| compound | space group | functional | mean atomic volume [A^3/atom] | experimental value |
|---|---|---|---|---|
| ordered Mg0.8Zn0.2O | Immm, No. 71 | rigid-ion Morse (force field) | 9.4 | - |
| ordered Na0.5Li0.5TaO3 | R3, No. 146 | DFT-PBEsol | 12.0 | - |
| NiSbSe | P213 | DFT-PBEsol | 18.3 | volume = 18.79 Å³/atom (diffraction) |
| Mg3ZnO4 | Cmmm | SevenNet-l3i5 (machine-learned potential) | 9.8 | - |
| rock-salt VO | Fm-3m | PBEsol+U | 8.9 | volume = 8.57 Å³/atom (diffraction) |
| ordered AlP0.25As0.5Sb0.25 | P3m1, No. 156 | DFT-PBE | 24.4 | - |
| Pb3SnO4 | Pm, No. 6 | rev-vdW-DF2 | 19.2 | - |
| CsLuS2 | R-3m, No. 166 | PET-OMAD-S (machine-learned potential) | 26.9 | - |
| NaTl-type LiZn | Fd-3m | DFT-PBE | 14.7 | volume = 15.14 Å³/atom (diffraction) |
| Mg3ZnCd2Te6 | Cm | CHGNet 0.3.0 (machine-learned potential) | 33.9 | - |
| Sc3Al2InN6 | Cm, No. 8 | DFT-r2SCAN | 10.7 | - |
| KO3Cl phase II | - | r²SCAN+D3(BJ) | 15.6 | KO3Cl (P21/m): volume = 17.05 Å³/atom (diffraction) |